First-principles data

formula	symmetry	case	theory	remark	result	experiment
rhombohedral MoSiC₂	R3m	-	r²SCAN	doubtful: it includes the strain energy of another functional's geometry	heat of formation 0.21 eV atom⁻¹	-
tetragonal SrTiN₂ (strontium titanium nitride)	P4/nmm	5 GPa	r²SCAN	-	theoretical Eg^dir 1.119 eV	SrTiN2 (P4/nmm) at ambient pressure: band gap 1.63 eV (polycrystal, optical absorption edge)